Calculated properties

Compound  Space group  Case  Functional  Remark  Average volume per atom [Å³/atom]  observed
HgSiSb2  No. 160  under 4.5 GPa pressure  DFT (LDA)  -  28  -
Sn4SSeTe2  Pm  +1.6% biaxial strain in the (001) plane  DFT (LDA)  -  28  -
CuGaSSe  Pmm2  -  DFT-PBE  -  21  -
BaNi4In2Si4  No. 121  -  DFT-PBE  -  17  -
HfTaSi2  No. 25  under 2.5 GPa pressure  DFT-r2SCAN  -  16  -
ScNbZr2F6  No. 38  under 1.5 GPa pressure  rVV10  -  14  -
VW2CN2  No. 38  -  DFT (LDA)  -  10  -
B2 AlCo  Pm-3m  -  DFT-PBEsol  -  11  -
Mg4Zn3O7  No. 166  43% unlike-species pairs, R-3m ordering  DFT-PBEsol  -  10  -
HfPd  Pm-3m  -  DFT-PBE  doubtful: the cell isn't fully relaxed  18  -
Mo5Al3  I4/mcm  -  DFT-PBE  -  15  -
cubic boron arsenide  No. 216  -  MS2  -  14  volume 13.63 Å³/atom (diffraction)